Relaxed structures from a DFT study of Ca on Y's site in Y3Al5O12 (Ia-3d)

They can include metastable forms and reference structures, such as a clean host or a free molecule. Learned potentials proposed many of the starting structures, and made any amorphous part.

A periodic cell (Al20CaO48Y11, charge -1), relaxed in r2SCAN:
80
Lattice="6.0052 6.0052 -6.0052 6.0052 6.0052 6.0052 6.0052 -6.0052 -6.0052" pbc="T T T"
O 11.607 0.632 -10.251
Al 10.534 0 -9.011
O 13.233 2.465 -8.639
O 9.38 1.214 -8.412
Al 12.015 3.013 -7.508
O 8.405 3.361 -7.228
O 7.799 -0.371 -6.616
O 6.613 -4.214 -6.387
O 11.405 1.794 -6.381
O 12.616 4.222 -6.367
Al 9.015 -1.505 -6.014
Al 6.007 -0.005 -6.008
Y 9.016 1.5 -6.009
Al 9.007 4.501 -6.019
Y 15.019 4.505 -6.007
Al 6.013 6.006 -5.994
O 6.612 1.782 -5.65
O 7.79 5.632 -5.471
O 10.223 -0.371 -5.399
O 13.804 6.374 -5.399
O 8.404 -2.624 -4.797
O 14.41 2.643 -4.789
O 9.618 3.374 -4.8
Y 6.01 -3.032 -4.494
Al 6.01 2.991 -4.509
Y 12.005 3.003 -4.506
O 6.381 -0.595 -4.22
O 12.37 0.61 -4.215
O 11.641 5.407 -4.219
O 8.651 1.209 -3.617
O 15.386 4.79 -3.604
O 9.415 7.245 -3.638
O 4.783 2.396 -3.381
O 7.226 3.54 -3.377
O 13.222 8.399 -3.375
Y 4.506 -0.001 -3.005
Al 7.516 0 -3.005
Y 10.51 -0.001 -3.006
Al 3.003 3.002 -3.001
Al 9.003 3.015 -3.002
Ca 7.508 6.004 -3.005
Al 10.487 6.005 -3.005
Y 13.514 6.005 -3.005
Al 9.003 8.994 -3.009
O 4.783 -2.397 -2.63
O 10.799 2.392 -2.636
O 13.222 3.611 -2.636
O 8.651 -1.209 -2.394
O 2.63 1.213 -2.412
O 9.415 4.763 -2.374
O 6.381 0.594 -1.792
O 5.601 5.372 -1.765
O 11.641 6.602 -1.791
Y 6.01 3.029 -1.516
Al 12.007 3.007 -1.502
Y 12.005 9.006 -1.506
O 8.404 2.622 -1.214
O 3.597 3.356 -1.217
O 9.618 8.635 -1.211
O 4.227 -0.375 -0.609
O 10.224 0.369 -0.611
O 7.79 6.376 -0.542
O 11.42 4.215 -0.358
Al 6.008 0.004 -0.003
Y 3 1.489 0.025
Al 9.015 1.502 0.003
Y 9.006 4.514 -0.032
Al 6.013 6.003 -0.017
Al 9.007 7.507 0.007
O 5.414 1.788 0.352
O 6.613 4.212 0.376
O 11.404 10.215 0.369
O 10.232 6.379 0.604
O 9.601 2.646 1.211
Al 6.002 2.996 1.496
O 8.635 4.79 2.406
O 4.793 3.611 2.629
Al 9.008 3.002 2.996
Al 7.5 6.004 2.999
O 6.364 5.393 4.208

A periodic cell (Al20CaO48Y11, charge +1), relaxed in r2SCAN with forces of up to 0.13 eV/Å left:
80
Lattice="6.0052 6.0052 -6.0052 6.0052 6.0052 6.0052 6.0052 -6.0052 -6.0052" pbc="T T T"
O 11.614 0.61 -10.257
Al 9.03 -2.974 -9.012
Al 10.54 -0.022 -9.005
O 13.224 2.489 -8.635
O 9.397 1.208 -8.42
Al 11.995 3.009 -7.504
O 8.429 3.338 -7.214
O 7.798 -0.362 -6.622
O 11.426 1.759 -6.397
O 12.57 4.221 -6.358
O 6.688 -4.31 -6.334
Y 14.947 4.515 -6.055
Al 9.005 -1.482 -5.997
Y 9.027 1.466 -6.033
Al 9.115 4.364 -5.98
Al 11.989 6.004 -5.978
O 6.586 1.797 -5.674
O 10.223 -0.367 -5.377
O 13.764 6.399 -5.419
O 7.696 5.037 -5.022
O 8.392 -2.61 -4.799
O 14.454 2.651 -4.79
O 9.76 3.28 -4.776
Al 5.899 3.03 -4.647
Y 6.001 -3.025 -4.478
Y 12.076 2.955 -4.496
O 6.386 -0.579 -4.221
O 12.381 0.596 -4.191
O 11.641 5.404 -4.218
O 7.314 3.996 -3.98
O 9.39 7.244 -3.688
O 8.603 1.288 -3.578
O 15.385 4.792 -3.606
O 13.221 8.394 -3.366
O 4.894 2.477 -3.349
Al 8.995 -2.993 -3.019
Y 4.506 -0.025 -3.03
Al 7.492 0.03 -2.99
Y 10.51 -0.001 -3.006
Al 9.195 3.004 -2.99
Al 10.479 6.01 -3.027
Y 13.513 6.004 -3.007
Ca 7.506 6.172 -2.839
O 4.772 -2.385 -2.63
O 10.871 2.353 -2.582
O 13.26 3.591 -2.612
O 8.639 -1.185 -2.409
O 2.682 1.239 -2.423
O 9.404 4.758 -2.396
O 6.327 0.583 -1.765
O 5.624 5.322 -1.766
O 11.622 6.594 -1.797
Al 12.087 2.963 -1.462
Y 11.992 8.982 -1.541
Y 5.972 3.01 -1.433
O 8.326 2.675 -1.31
O 3.614 3.368 -1.19
O 9.593 8.618 -1.247
O 10.149 0.424 -0.651
O 4.114 -0.343 -0.528
O 7.796 6.379 -0.516
O 11.453 4.178 -0.351
Al 11.825 0.013 0
Al 8.932 1.544 -0.041
Y 3.036 1.572 0.005
Y 9.012 4.529 -0.024
Al 6.018 5.992 0.007
Al 12.015 5.993 -0.011
Al 9.024 7.512 0.003
O 11.258 10.238 0.272
O 5.394 1.816 0.364
O 6.622 4.211 0.39
O 10.242 6.379 0.615
O 9.567 2.654 1.174
Al 6.009 3.013 1.518
O 8.629 4.789 2.421
O 4.79 3.633 2.633
Al 9.004 2.993 2.987
Al 7.522 6.02 3.03
O 6.411 5.432 4.287

A periodic cell (Al20CaO48Y11, charge +3), relaxed in r2SCAN with forces of up to 0.11 eV/Å left:
80
Lattice="6.0052 6.0052 -6.0052 6.0052 6.0052 6.0052 6.0052 -6.0052 -6.0052" pbc="T T T"
O 11.607 0.62 -10.253
Al 10.528 -0.019 -9.007
O 13.226 2.488 -8.63
O 9.396 1.211 -8.411
Al 11.989 3.013 -7.504
O 8.429 3.342 -7.21
O 7.792 -0.36 -6.623
O 11.421 1.748 -6.408
O 12.572 4.218 -6.359
O 6.682 -4.314 -6.332
Y 14.943 4.52 -6.056
Al 9 -1.485 -6.004
Y 9.019 1.469 -6.019
Al 9.123 4.37 -5.977
Al 11.982 5.998 -5.977
O 6.586 1.802 -5.667
O 10.23 -0.376 -5.39
O 13.761 6.398 -5.42
O 7.684 5.035 -5.019
O 8.389 -2.614 -4.798
O 14.452 2.654 -4.792
O 9.768 3.286 -4.772
Al 5.89 3.034 -4.637
Y 6.01 -3.007 -4.48
Y 12.082 2.95 -4.493
O 6.393 -0.589 -4.225
O 12.379 0.597 -4.19
O 11.646 5.396 -4.213
O 7.326 3.999 -3.981
O 9.39 7.233 -3.698
O 8.607 1.286 -3.585
O 15.378 4.794 -3.61
O 13.224 8.393 -3.368
O 4.889 2.471 -3.345
Al 8.992 -2.978 -3.019
Y 4.506 -0.025 -3.024
Al 7.496 0.031 -2.99
Y 10.509 0.005 -3.001
Al 3.031 3.027 -3.015
Al 9.19 3 -2.998
Al 10.492 6.01 -3.027
Y 13.514 6.006 -3.006
Al 15.01 8.999 -3.009
Ca 7.505 6.189 -2.826
O 4.773 -2.382 -2.634
O 10.866 2.353 -2.577
O 13.262 3.593 -2.606
O 8.642 -1.187 -2.407
O 2.678 1.235 -2.419
O 9.41 4.765 -2.391
O 6.334 0.587 -1.764
O 5.622 5.313 -1.778
O 11.619 6.606 -1.791
Al 12.085 2.958 -1.458
Y 12.005 9.005 -1.538
Y 5.982 2.985 -1.437
O 8.334 2.682 -1.316
O 9.6 8.609 -1.26
O 3.613 3.375 -1.202
O 10.155 0.429 -0.655
O 4.121 -0.341 -0.532
O 7.794 6.384 -0.514
O 11.44 4.183 -0.36
Al 11.828 0.011 -0.006
Al 8.929 1.541 -0.049
Y 3.027 1.568 -0.024
Y 9.007 4.526 -0.009
Al 6.024 5.986 0.024
Al 12.015 5.996 -0.011
Al 9.033 7.515 0.007
O 11.247 10.242 0.284
O 5.388 1.807 0.372
O 6.629 4.208 0.389
O 10.245 6.378 0.619
O 9.57 2.643 1.181
Al 6.011 3.008 1.515
O 8.628 4.786 2.41
O 4.783 3.627 2.622
Al 7.519 6.016 3.031
O 6.409 5.422 4.287

A periodic cell (Al20CaO48Y11, charge +3, atomic moments summing to 1.8 μB), relaxed in r2SCAN with forces of up to 0.19 eV/Å left:
80
Lattice="6.0052 6.0052 -6.0052 6.0052 6.0052 6.0052 6.0052 -6.0052 -6.0052" pbc="T T T"
O 11.6 0.562 -10.257
Al 8.984 -2.987 -8.959
Al 10.51 -0.081 -9.011
Al 9.035 2.964 -9.023
O 13.198 2.579 -8.634
O 9.406 1.181 -8.417
Al 11.966 3.053 -7.485
O 8.439 3.352 -7.248
O 7.799 -0.404 -6.647
O 11.448 1.759 -6.402
O 6.592 -4.201 -6.336
O 12.58 4.231 -6.339
Al 6.062 -0.014 -6.061
Y 9.025 1.459 -6.066
Y 14.943 4.521 -6.051
Al 9.017 -1.512 -6.017
Al 9.025 4.442 -5.995
Al 12.002 6.012 -5.987
O 6.699 1.756 -5.702
O 7.68 5.524 -5.518
O 10.229 -0.384 -5.402
O 13.785 6.388 -5.396
Al 5.301 2.409 -4.891
O 8.381 -2.604 -4.801
O 14.418 2.653 -4.774
O 9.668 3.291 -4.797
Y 6.001 -2.938 -4.5
Y 12.064 2.97 -4.5
O 6.324 -0.589 -4.237
O 12.373 0.582 -4.212
O 11.613 5.408 -4.221
O 9.338 7.265 -3.686
O 8.604 1.194 -3.622
O 15.354 4.758 -3.606
O 13.255 8.395 -3.399
O 4.828 2.395 -3.254
O 8.274 4.34 -3.123
Al 10.517 6.15 -3.089
Al 8.995 -2.949 -3.046
Y 10.518 -0.077 -3.029
Al 7.473 -0.023 -3.012
Al 9.188 2.74 -2.976
Y 13.522 5.987 -3.025
Y 4.498 -0.033 -2.885
Ca 7.406 6.374 -2.813
O 4.76 -2.378 -2.627
O 10.864 2.329 -2.612
O 13.215 3.61 -2.617
O 8.648 -1.19 -2.42
O 2.628 1.217 -2.387
O 9.424 4.814 -2.349
O 6.38 0.589 -1.768
O 5.626 5.304 -1.783
O 11.608 6.622 -1.808
Y 5.997 2.981 -1.467
Al 12.023 3.021 -1.473
Y 12.142 9.055 -1.547
O 8.432 2.629 -1.251
O 9.496 8.614 -1.278
O 3.61 3.348 -1.197
O 4.181 -0.373 -0.565
O 10.208 0.346 -0.621
O 7.804 6.322 -0.516
O 11.324 4.272 -0.394
Al 11.936 0.015 -0.004
Y 2.962 1.515 0.003
Al 9.009 1.486 0.002
Al 5.998 5.965 0.014
Al 8.911 7.543 -0.023
Y 8.953 4.476 0.087
O 11.211 10.007 0.322
O 5.387 1.793 0.356
O 6.628 4.189 0.376
O 10.358 6.768 0.662
O 9.627 2.621 1.208
Al 6.009 2.982 1.497
O 8.659 4.808 2.367
O 4.811 3.604 2.642
Al 7.517 6.017 2.995
O 6.403 5.391 4.243

A periodic cell (Al20CaO48Y11, atomic moments summing to 0.9 μB), relaxed in r2SCAN with forces of up to 0.10 eV/Å left:
80
Lattice="6.0052 6.0052 -6.0052 6.0052 6.0052 6.0052 6.0052 -6.0052 -6.0052" pbc="T T T"
O 11.594 0.64 -10.244
Al 10.511 -0.004 -9.012
Al 9.008 3 -9.005
O 13.236 2.451 -8.644
O 9.376 1.211 -8.408
Al 12.013 3.004 -7.511
O 8.403 3.364 -7.224
O 7.796 -0.373 -6.614
O 6.604 -4.213 -6.384
O 11.404 1.784 -6.384
O 12.616 4.216 -6.374
Al 9.011 -1.505 -6.015
Y 9.011 1.499 -6.01
Al 9.006 4.502 -6.013
Y 15.014 4.501 -6.008
O 6.61 1.784 -5.644
O 7.781 5.637 -5.466
O 10.228 -0.378 -5.406
O 13.799 6.373 -5.404
O 8.409 -2.634 -4.8
O 14.406 2.635 -4.793
O 9.614 3.374 -4.794
Y 6.019 -3.007 -4.496
Al 6.008 2.996 -4.506
Y 12.007 3.002 -4.512
O 6.379 -0.603 -4.222
O 12.368 0.608 -4.214
O 11.645 5.397 -4.221
O 8.648 1.206 -3.617
O 15.379 4.787 -3.612
O 9.425 7.234 -3.645
O 4.785 2.393 -3.381
O 7.23 3.549 -3.372
O 13.222 8.4 -3.376
Al 8.995 -3.005 -3.003
Y 4.506 -0.003 -3.006
Al 7.511 -0.003 -3.007
Y 10.508 -0.003 -3.007
Al 8.995 3 -3.009
Ca 7.5 6.004 -3.001
Al 10.513 6.002 -3.006
Y 13.513 6.003 -3.006
O 4.785 -2.399 -2.631
O 10.787 2.402 -2.632
O 13.222 3.604 -2.637
O 8.649 -1.209 -2.396
O 2.629 1.212 -2.406
O 9.428 4.769 -2.365
O 6.379 0.598 -1.792
O 5.587 5.357 -1.774
O 11.645 6.608 -1.791
Y 6.016 3.002 -1.514
Al 12.006 3.008 -1.504
Y 12.008 9.003 -1.504
O 8.407 2.629 -1.214
O 3.601 3.367 -1.227
O 9.614 8.631 -1.218
O 4.224 -0.377 -0.61
O 10.227 0.373 -0.604
O 7.781 6.368 -0.55
O 11.408 4.22 -0.368
Al 0.005 -0.003 -0.003
Al 6.006 -0.005 -0.004
Y 2.99 1.49 -0.004
Al 9.009 1.5 0.002
Y 8.994 4.509 -0.002
Al 6.011 6.002 -0.004
Al 12.011 6.005 -0.003
Al 9.005 7.504 0
O 5.402 1.78 0.36
O 6.605 4.209 0.373
O 11.405 10.22 0.371
O 10.228 6.376 0.602
O 9.607 2.633 1.22
Al 6.001 2.99 1.496
O 8.635 4.788 2.4
O 4.781 3.597 2.624
Al 7.501 6.003 2.999
Al 9.008 9.004 2.993
O 6.362 5.391 4.204

A periodic cell (Al20CaO48Y11, charge +2, atomic moments summing to 0.9 μB), relaxed in r2SCAN with forces of up to 0.16 eV/Å left:
80
Lattice="6.0052 6.0052 -6.0052 6.0052 6.0052 6.0052 6.0052 -6.0052 -6.0052" pbc="T T T"
O 11.605 0.604 -10.257
Al 10.508 -0.021 -9.019
O 13.228 2.481 -8.646
O 9.385 1.209 -8.42
Al 11.996 3.004 -7.513
O 8.426 3.333 -7.208
O 7.8 -0.369 -6.621
O 11.431 1.75 -6.406
O 12.572 4.213 -6.368
O 6.676 -4.312 -6.327
Y 14.94 4.511 -6.061
Al 9.004 -1.494 -6.004
Y 9.026 1.458 -6.036
Al 9.121 4.352 -5.974
Al 11.989 5.992 -5.987
O 6.588 1.799 -5.677
O 10.232 -0.383 -5.396
O 13.761 6.398 -5.429
O 7.712 5.025 -4.986
O 8.401 -2.632 -4.805
O 14.456 2.645 -4.798
O 9.778 3.265 -4.782
Al 5.903 3.033 -4.65
Y 6.004 -3.004 -4.481
Y 12.088 2.95 -4.501
O 6.388 -0.591 -4.226
O 12.378 0.59 -4.188
O 11.652 5.393 -4.228
O 7.341 3.97 -3.959
O 9.408 7.229 -3.689
O 8.604 1.282 -3.59
O 15.372 4.785 -3.619
O 4.896 2.472 -3.358
O 13.218 8.396 -3.375
Al 8.989 -2.979 -3.013
Y 4.503 -0.027 -3.033
Al 7.492 0.029 -2.997
Y 10.509 -0.001 -3.008
Al 3.027 3.023 -3.021
Al 9.19 2.996 -3.008
Al 10.516 6.001 -3.028
Y 13.51 6 -3.01
Ca 7.505 6.183 -2.831
O 4.772 -2.39 -2.637
O 10.864 2.351 -2.587
O 13.262 3.582 -2.61
O 8.642 -1.183 -2.416
O 2.681 1.232 -2.419
O 9.421 4.763 -2.404
O 6.328 0.588 -1.773
O 5.611 5.32 -1.787
O 11.635 6.6 -1.797
Y 5.99 2.981 -1.451
Al 12.082 2.958 -1.465
Y 11.999 8.989 -1.54
O 8.338 2.688 -1.315
O 9.597 8.615 -1.254
O 3.622 3.367 -1.205
O 10.147 0.422 -0.661
O 4.112 -0.353 -0.532
O 7.793 6.374 -0.523
O 11.446 4.18 -0.361
Al 8.931 1.54 -0.052
Al 11.812 0.012 -0.015
Y 3.02 1.554 -0.034
Y 9.012 4.533 -0.006
Al 6.024 5.992 0.019
Al 12.018 5.995 -0.016
Al 9.03 7.506 -0.003
O 11.259 10.242 0.276
O 5.383 1.803 0.358
O 6.62 4.206 0.369
O 10.245 6.375 0.612
O 9.569 2.645 1.173
Al 6.011 3.007 1.501
O 8.63 4.785 2.41
O 4.783 3.612 2.616
Al 9.002 2.993 2.993
Al 7.522 6.012 3.028
O 6.41 5.424 4.287

A periodic cell (Al20CaO48Y11, charge +2, atomic moments summing to 0.9 μB), relaxed in r2SCAN with forces of up to 0.46 eV/Å left:
80
Lattice="6.0052 6.0052 -6.0052 6.0052 6.0052 6.0052 6.0052 -6.0052 -6.0052" pbc="T T T"
O 11.574 0.587 -10.276
Al 10.535 0.02 -8.98
Al 9.021 2.964 -9.016
O 13.256 2.437 -8.648
O 9.371 1.214 -8.38
Al 12.035 2.967 -7.499
O 8.407 3.349 -7.226
O 7.775 -0.377 -6.641
O 6.6 -4.25 -6.401
O 11.448 1.741 -6.356
O 12.587 4.228 -6.382
Al 8.956 -1.533 -6.067
Al 6.038 -0.064 -5.999
Y 8.966 1.493 -5.975
Al 8.999 4.482 -6
Y 14.905 4.579 -6.004
Al 11.983 6.022 -5.981
Al 11.765 -0.064 -5.945
O 6.614 1.773 -5.668
O 7.746 5.585 -5.488
O 10.121 -0.42 -5.352
O 13.783 6.378 -5.391
O 8.36 -2.663 -4.877
O 9.583 3.359 -4.774
O 14.3 2.779 -4.705
Al 6.043 3.032 -4.579
Y 5.992 -3.078 -4.506
Y 11.968 3.034 -4.492
O 12.406 0.558 -4.293
O 6.412 -0.658 -4.198
O 11.617 5.411 -4.2
O 4.635 2.33 -3.731
O 9.399 7.248 -3.665
O 8.64 1.19 -3.58
O 15.384 4.811 -3.549
O 7.168 3.534 -3.37
O 13.241 8.394 -3.417
Al 8.96 -3.011 -3.191
Ca 7.502 5.975 -3.146
Al 7.518 -0.031 -2.985
Y 10.503 -0.001 -2.965
Al 8.982 2.999 -2.982
Al 10.462 6.014 -2.981
Y 13.49 6.011 -2.987
Y 4.541 -0.181 -2.898
Al 14.915 3.089 -2.935
O 4.789 -2.456 -2.617
O 10.777 2.38 -2.635
O 13.18 3.637 -2.578
O 2.663 1.207 -2.476
O 8.667 -1.285 -2.373
O 9.351 4.789 -2.324
O 6.367 0.612 -1.792
O 11.601 6.626 -1.754
O 5.676 5.444 -1.722
Y 6.018 3.025 -1.512
Al 11.973 2.98 -1.488
Y 12.162 9.03 -1.549
O 3.642 3.351 -1.254
O 8.372 2.636 -1.196
O 9.501 8.318 -1.033
O 8.626 7.242 -0.833
O 4.212 -0.389 -0.587
O 10.182 0.361 -0.635
O 11.395 4.184 -0.346
Al 11.979 -0.008 -0.025
Y 2.969 1.453 -0.03
Al 8.995 1.502 -0.001
Y 9.059 4.456 0.01
O 5.408 1.813 0.337
O 6.614 4.267 0.35
O 11.313 10.158 0.261
O 10.279 6.207 0.729
Al 9.584 7.753 0.839
O 9.616 2.636 1.196
Al 5.994 3.004 1.492
O 8.634 4.746 2.404
O 4.773 3.553 2.683
Al 7.514 5.987 2.971
O 6.369 5.399 4.179

A periodic cell (Al40CaO96Y23, charge -1), relaxed in r2SCAN:
160
Lattice="0 0 -12.0104 0 12.0104 0 12.0104 0 0" pbc="T T T"
Al 0.005 0.002 -11.997
Al 6.006 0 -12.009
Y 2.995 1.49 -11.976
Y 9.011 4.504 -12.006
Al 0.001 6.001 -12.008
Y 3 7.507 -12.005
Al 9.004 7.508 -12.008
Y 9.017 10.511 -12.003
O 0.6 7.788 -11.652
O 5.414 1.79 -11.65
O 6.61 4.218 -11.643
O 11.398 10.214 -11.64
O 1.783 11.638 -11.473
O 7.797 0.369 -11.408
O 4.22 5.636 -11.417
O 10.22 6.376 -11.406
O 9.599 2.642 -10.798
O 2.397 3.384 -10.8
O 8.397 8.638 -10.795
O 3.615 9.378 -10.804
Y 0.008 2.968 -10.498
Al 6 3.004 -10.509
Al 0.001 8.998 -10.509
Y 5.997 9.016 -10.507
O 11.6 0.631 -10.251
O 0.369 5.409 -10.222
O 6.376 6.608 -10.227
O 5.639 11.407 -10.223
O 3.413 1.243 -9.639
O 8.635 4.792 -9.613
O 2.647 7.211 -9.622
O 9.374 10.796 -9.611
O 7.216 2.4 -9.377
O 4.795 3.624 -9.377
O 10.784 8.4 -9.38
O 1.22 9.545 -9.38
Ca 1.501 0 -9.008
Al 4.484 0 -9.008
Y 7.507 -0.001 -9.009
Al 10.53 0 -9.008
Al 2.998 2.989 -9.01
Al 9.007 3 -9.008
Al 1.507 6.005 -9.008
Y 4.504 6.005 -9.008
Al 7.504 6.005 -9.008
Y 10.512 6.005 -9.008
Al 2.998 9.021 -9.006
Al 9.007 9.01 -9.008
O 1.22 2.465 -8.636
O 10.785 3.611 -8.636
O 4.794 8.387 -8.639
O 7.216 9.61 -8.639
O 9.374 1.215 -8.406
O 2.647 4.8 -8.393
O 8.635 7.218 -8.403
O 3.413 10.767 -8.377
O 5.639 0.602 -7.793
O 6.376 5.403 -7.79
O 0.369 6.602 -7.794
O 11.6 11.379 -7.765
Al 0.001 3.012 -7.507
Y 5.997 2.995 -7.509
Y 0.008 9.043 -7.518
Al 6 9.007 -7.507
O 3.615 2.632 -7.212
O 8.397 3.372 -7.221
O 2.397 8.627 -7.216
O 9.599 9.369 -7.218
O 10.22 5.634 -6.61
O 4.22 6.375 -6.599
O 7.797 11.641 -6.608
O 1.782 0.372 -6.543
O 11.398 1.796 -6.376
O 0.6 4.223 -6.364
O 6.61 7.792 -6.373
O 5.415 10.22 -6.366
Al 6.007 0 -6.008
Al 3.002 1.501 -5.996
Y 9.016 1.499 -6.013
Y 3 4.503 -6.012
Al 9.005 4.502 -6.008
Al 0.001 6.01 -6.008
Al 6.006 6.005 -6.005
Al 3.004 7.51 -5.998
Y 9.011 7.506 -6.01
Y 2.995 10.521 -6.04
Al 9.013 10.509 -6.004
Al 0.005 12.008 -6.019
O 6.616 1.787 -5.636
O 5.405 4.217 -5.635
O 11.402 7.791 -5.642
O 0.606 10.218 -5.625
O 4.229 0.372 -5.397
O 7.793 5.635 -5.399
O 1.789 6.375 -5.395
O 10.219 11.642 -5.384
O 2.403 2.644 -4.785
O 9.609 3.373 -4.791
O 3.611 8.645 -4.789
O 8.404 9.375 -4.79
Y 0.003 2.996 -4.505
Al 6.009 3 -4.506
Al -0.001 9.001 -4.507
Y 6.003 9.012 -4.504
O 0.356 0.615 -4.208
O 11.639 5.403 -4.218
O 5.639 6.61 -4.216
O 6.378 11.406 -4.216
O 8.638 1.218 -3.605
O 3.375 4.791 -3.605
O 9.375 7.218 -3.608
O 2.634 10.796 -3.599
O 4.794 2.398 -3.373
O 7.221 3.609 -3.372
O 1.214 8.397 -3.373
O 10.793 9.601 -3.372
Al 1.496 0 -3.003
Y 4.502 0 -3.002
Al 7.509 0 -3.003
Y 10.509 0 -3.002
Al 3.003 3 -2.998
Al 9.008 3.003 -3.003
Y 1.502 6.005 -3.003
Al 4.506 6.005 -3.004
Y 7.507 6.005 -3.003
Al 10.509 6.005 -3.003
Al 3.003 9.01 -3.007
Al 9.008 9.007 -3.003
O 10.793 2.409 -2.633
O 1.214 3.613 -2.633
O 7.221 8.401 -2.634
O 4.794 9.612 -2.632
O 2.634 1.214 -2.406
O 9.375 4.792 -2.398
O 3.375 7.22 -2.402
O 8.637 10.792 -2.4
O 6.378 0.605 -1.79
O 5.639 5.401 -1.79
O 11.639 6.606 -1.788
O 0.356 11.396 -1.797
Al 0 3.01 -1.499
Y 6.002 2.998 -1.501
Y 0.003 9.014 -1.501
Al 6.01 9.01 -1.501
O 8.404 2.636 -1.216
O 3.611 3.366 -1.217
O 9.609 8.637 -1.215
O 2.403 9.366 -1.221
O 10.219 0.369 -0.621
O 1.789 5.635 -0.611
O 7.793 6.375 -0.607
O 4.229 11.639 -0.608
O 0.606 1.792 -0.381
O 11.402 4.219 -0.364
O 5.405 7.793 -0.371
O 6.616 10.223 -0.37
Al 9.013 1.501 -0.002
Al 3.004 4.501 -0.007
Al 6.006 6.005 -0.001
Al 3.002 10.51 -0.009

A periodic cell (Al40CaO96Y23, charge +1), relaxed in r2SCAN:
160
Lattice="0 0 -12.0104 0 12.0104 0 12.0104 0 0" pbc="T T T"
Al 8.954 1.51 -12.004
Al 3.107 10.365 -11.992
Al 5.983 12.005 -11.992
O 5.397 1.79 -11.656
O 0.579 7.795 -11.681
O 11.256 10.224 -11.739
O 6.611 4.212 -11.648
O 7.762 0.358 -11.408
O 4.22 5.633 -11.401
O 10.232 6.365 -11.407
O 1.694 11.035 -11.027
O 9.599 2.624 -10.8
O 2.386 3.39 -10.808
O 8.446 8.63 -10.811
O 3.755 9.281 -10.794
Al 11.905 9.027 -10.655
Y -0.001 2.974 -10.484
Al 6.006 3.001 -10.514
Y 6.072 8.96 -10.521
O 11.615 0.592 -10.255
O 0.382 5.419 -10.226
O 6.394 6.604 -10.239
O 5.631 11.395 -10.229
O 1.306 9.998 -9.988
O 3.383 1.238 -9.685
O 8.643 4.782 -9.619
O 2.605 7.295 -9.606
O 9.381 10.79 -9.624
O 7.219 2.389 -9.384
O 4.791 3.615 -9.385
O 10.902 8.471 -9.36
Al 4.477 0.008 -9.036
Al 2.999 3.015 -9.018
Al 9.005 2.991 -9.009
Al 1.503 6.036 -9.007
Y 4.521 5.991 -9.009
Al 7.526 6.007 -9.018
Y 10.522 5.968 -9.005
Al 3.197 9.006 -9.005
Al 9.03 9.027 -9.014
Y 7.506 12.009 -9.01
Al 10.536 11.983 -9
Ca 1.501 0.163 -8.846
O 7.25 9.611 -8.65
O 1.219 2.491 -8.629
O 10.787 3.609 -8.636
O 4.867 8.363 -8.619
O 9.393 1.202 -8.407
O 2.65 4.827 -8.418
O 8.681 7.228 -8.441
O 3.397 10.763 -8.417
O 5.62 0.601 -7.807
O 6.384 5.413 -7.804
O 0.36 6.621 -7.79
O 11.63 11.334 -7.77
Y 6.002 2.993 -7.515
Al 12.004 3.021 -7.493
Al 6.06 9.014 -7.499
Y 11.966 9.008 -7.435
O 2.351 8.672 -7.316
O 3.599 2.632 -7.229
O 8.402 3.361 -7.223
O 9.615 9.363 -7.218
O 10.221 5.629 -6.608
O 4.214 6.397 -6.63
O 7.794 11.634 -6.619
O 1.783 0.379 -6.518
O 11.414 1.779 -6.376
O 0.605 4.224 -6.36
O 6.64 7.788 -6.374
O 5.414 10.219 -6.385
Al 2.977 7.527 -6.061
Al 6.007 0 -6.018
Al 3.009 1.516 -5.987
Y 9.011 1.493 -6.016
Y 3.002 4.517 -6.019
Al 9.008 4.489 -6.004
Al 6.005 6.005 -6.015
Al 12.007 5.997 -6.008
Y 8.995 7.491 -6.004
Y 3.003 10.535 -6.034
Al 9.007 10.505 -6.007
Al 0.003 12.001 -5.993
O 5.392 4.22 -5.651
O 6.611 1.785 -5.647
O 11.396 7.803 -5.637
O 0.617 10.21 -5.618
O 4.226 0.372 -5.4
O 7.791 5.621 -5.405
O 1.78 6.396 -5.426
O 10.222 11.634 -5.394
O 2.398 2.649 -4.784
O 9.62 3.358 -4.788
O 3.577 8.655 -4.838
O 8.402 9.371 -4.796
Y 0 2.99 -4.491
Al 6.004 3.004 -4.519
Al 0.001 9.007 -4.495
Y 6 9.004 -4.516
O 0.352 0.591 -4.182
O 11.648 5.398 -4.223
O 5.633 6.609 -4.233
O 6.369 11.4 -4.227
O 8.629 1.205 -3.595
O 3.364 4.785 -3.61
O 9.38 7.207 -3.624
O 2.62 10.793 -3.59
O 4.792 2.401 -3.379
O 7.222 3.603 -3.387
O 1.212 8.392 -3.372
O 10.793 9.618 -3.376
Al 1.499 0.001 -2.973
Y 4.49 0.004 -3.04
Y 10.491 -0.001 -3.017
Al 3.006 3.001 -3.011
Al 9.008 2.994 -3.003
Y 1.501 5.995 -3.013
Al 4.506 5.997 -3.02
Y 7.506 5.992 -3.016
Al 10.507 5.988 -3.011
Al 3.002 9 -3.027
Al 8.996 8.993 -3.018
Al 7.486 12.001 -3.001
O 7.213 8.39 -2.651
O 10.799 2.378 -2.611
O 1.223 3.583 -2.613
O 4.78 9.612 -2.643
O 2.642 1.219 -2.388
O 9.38 4.776 -2.399
O 3.374 7.214 -2.423
O 8.619 10.78 -2.405
O 6.332 0.567 -1.78
O 5.633 5.384 -1.802
O 11.639 6.586 -1.794
O 0.397 11.413 -1.714
Al 0.025 2.947 -1.481
Y 6.018 3.004 -1.517
Al 5.996 8.984 -1.523
Y 11.995 8.982 -1.547
O 8.373 2.635 -1.22
O 3.617 3.372 -1.205
O 9.599 8.612 -1.246
O 2.424 9.338 -1.214
O 10.146 0.39 -0.646
O 1.79 5.637 -0.617
O 7.799 6.357 -0.618
O 4.111 11.659 -0.538
O 11.435 4.17 -0.354
O 5.414 7.762 -0.396
O 6.566 10.208 -0.378
O 0.652 1.692 -0.336
Al 11.817 0.003 -0.002
Y 3.046 1.573 0
Al 3.001 4.513 -0.002
Y 9.013 4.492 -0.004
Al 0 5.982 -0.009
Al 6.016 5.991 -0.015
Y 3.017 7.462 -0.026
Al 9.017 7.486 -0.025
Y 8.94 10.498 -0.048
